In experiments on Co2TiSn (Fm-3m), the volume is 13.96 Å³/atom (diffraction). Within r2SCAN+rVV10, L21 Co₂TiSn is found to have an atomic volume of 13.8 Å³/atom.
Sb8S3 (R-3m) was studied in r2SCAN+D4, where its ⟨ε_2^inter⟩ (λ = 800–2500 nm) equals 18.2.